First-principles data

| Compound | Space group | Method | Result | measured |
|---|---|---|---|---|
| ordered Mg0.6Zn0.4O | No. 166 | PBEsol | hole effective mass mh* harmonically averaged over directions 1.098 m₀ | - |
| cubic CsPbBr3 | No. 221 | LDA | hole effective mass mh* harmonically averaged over directions 0.101 m₀; arithmetic mean of the Voigt and Reuss shear moduli 9.54 GPa; Young's modulus (Voigt–Reuss–Hill average) 25.44 GPa; elastic stiffness c11 61.90 GPa; elastic stiffness c12 7.18 GPa | CsPbBr3 (Pnma): hole mass 0.24 m_e (single crystal, angle-resolved photoelectron spectroscopy), Young's modulus 15.8 GPa |